[rVV10] phosphorus trichloride [P1̄, triclinic]: formation energy per atom = -0.84 eV atom⁻¹
[PBEsol] AgIr₂Ru₃ [P3m1, trigonal]: compression modulus = 293 GPa
[HSE06] AlLaF₆ [Fm3̄m, cubic]: lowest Γ-point phonon frequency excluding acoustic modes (imaginary reported as negative) = 14.50 cm^-1
[PBEsol] Cs₄H₄Se₃S [Cm, monoclinic]: relative permittivity εr (electronic contribution, averaged over directions) = 3.143, direction-averaged n(0) = 1.773
[optB86b-vdW+U] Cu₂PbSiSe₂Te₂ [C2, monoclinic]: computed direct gap Eg,dir = 0.849 eV
[PBEsol] In2Pd3Zn [P4/mmm], on the lattice of Mg2Pd3Zn: ρλ along the c-axis = 11.32 10⁻¹⁶ Ω m²
[LDA (VWN)] AlTiIrTa [F4̄3m, cubic] (remark: not the ground state): magnetic moment per atom = 0.45 μB per atom
[HSE06] antiperovskite ZnCo₃C: magnetic moment per atom = 1.13 μB per atom
[PET-OMAD-S (machine-learned potential)] NbTa₂Ti₃C₆ [P3̄m1, trigonal]: C44 = 187.0 GPa, νH = 0.243, polycrystalline P-wave velocity = 7.271 km/s, transverse wave speed cT in a polycrystalline solid = 4.237 km/s, Debye temperature ΘD from the average sound velocity = 640.4 K
[r2SCAN] Al₂CoLaLi [P4/mmm, tetragonal]: formation energy per atom = -0.26 eV atom⁻¹
[r2SCAN] CsCl-type CoSi [Pm-3m], +0.5% uniaxial strain along [001]: magnetic moment per atom = 0.47 μB per atom
[HSE06] ZrSSe [Pnma, orthorhombic]: computed VBM–CBM gap = 1.53 eV; vs experiment: ZrSSe (alloy, P-3m1): band gap 1.32 eV (optical absorption)
[r2SCAN] ordered Cs₀.₅Rb₀.₅KAuP [Pm, monoclinic]: mean atomic volume = 30.8 A^3/atom
[PBEsol] ordered Ge₀.₂₅Si₀.₇₅ [R3̄, rhombohedral], +0.5% isotropic strain within the (0001) plane: computed VBM–CBM gap = 0.00 eV
[HSEsol] Hf2NbRh6Zn3 [Immm], -2.25% uniaxial strain along [010]: DOS within ~0.4 eV of EF = 0.295 states/eV per atom, energy difference ΔE with respect to the unstrained lattice = 3.108 meV/atom, uniaxial normal stress (compression negative) = -3.313 GPa
[r2SCAN] Cs2KRbCa4Sb4 [I4mm], -1.5% uniaxial strain along [100], other dimensions held: energy difference ΔE with respect to the unstrained lattice = 1.162 meV/atom, uniaxial normal stress (compression negative) = -0.599 GPa
[PBEsol] Ni₂LaCaSi₄ [Amm2, orthorhombic]: compression modulus = 111 GPa
[r2SCAN] Sc2ZrPt3 [Immm]: DOS within ~0.4 eV of EF = 0.475 states/eV per atom
[PBEsol] Ga3Al2N4P [Cm], +2% biaxial strain in the (010) plane, other dimensions held: lowest Γ-point phonon frequency excluding acoustic modes (imaginary reported as negative) = 105.3 cm^-1
[r2SCAN] ordered Cd₀.₅Hg₀.₅Se₀.₂₅Te₀.₇₅ [R3m, rhombohedral]: mean atomic volume = 33.7 A^3/atom
[PBEsol] ordered Ge₀.₁Si₀.₉ [I4̄, tetragonal]: C13 = 60.57 GPa, C33 = 153.1 GPa, C44 = 73.14 GPa, νH = 0.228, empirical-model Hv = 9.187 GPa, polycrystalline P-wave velocity = 8.050 km/s
[HSE06] Al₄PdCu₃Zr₄ [P2/m, monoclinic]: DOS within ~0.4 eV of EF = 0.425 states/eV per atom, electron spin polarization in an energy window around EF = 1.51 %, highest spin moment of any atom = 0.775 μB
[r2SCAN] AuZnRhSc [Pmmm, orthorhombic]: formation energy per atom = -0.67 eV atom⁻¹
[PET-OMat-S (machine-learned potential)] Cu₄MgTe₂Se₃ [P1, triclinic] (remark: without LO-TO splitting): top zone-centre optical mode = 272 cm^-1
[PET-OMat-S (machine-learned potential)] La2PtAu [P4/mmm] (remark: without LO-TO splitting): top zone-centre optical mode = 123 cm^-1
[r2SCAN+rVV10] PbRaSeO₆ [P312, trigonal] (remark: doubtful): harmonic average of the effective mass of holes over crystal directions = 6.203 mₑ
[HSE06] manganese disilicide [P4/mmm, tetragonal]: lowest Γ-point phonon frequency excluding acoustic modes (imaginary reported as negative) = 214.1 cm^-1
[r2SCAN+SOC] W₃Te₄ [P6₃/m, hexagonal]: mean atomic volume = 24.5 A^3/atom
[WC] TaHfB₄ [Pmmm, orthorhombic]: DOS within ~0.2 eV of EF = 0.233 states/eV per atom
[HSE06+D3(BJ)] boron monoselenide [R3̄m, rhombohedral]: computed direct gap Eg,dir = 4.001 eV
[r2SCAN] Cd₆SeTe₃S₂ [C2, monoclinic] (remark: doubtful: it includes the strain energy of another functional's geometry): formation energy per atom = -0.50 eV atom⁻¹
[SevenNet-0+D3(BJ) (machine-learned potential)] Sc₃LuS₄F₄ [I4mm, tetragonal], (110) in-plane biaxial strain of +2.25%, no out-of-plane cell relaxation: energy difference ΔE with respect to the unstrained lattice = 11.18 meV/atom, avg. in-plane stress (+ = tension) = 5.243 GPa